First-principles data

| Formula | Symmetry | measured | Theory | Energy of formation [eV per atom] |
|---|---|---|---|---|
| BiPd2Ca2 | #43 | - | DFT (r2SCAN) | -0.73 |
| MnBF5 | #62 | - | r2SCAN+U | -3.03 |
| Sc3S4 | C2/m | - | DFT (r2SCAN) | -2.22 |
| hexagonal ditantalum nitride | #162 | formation enthalpy -270.7 kJ/mol (298.15 K, combustion bomb calorimetry) | DFT (PBEsol) | -1.06 |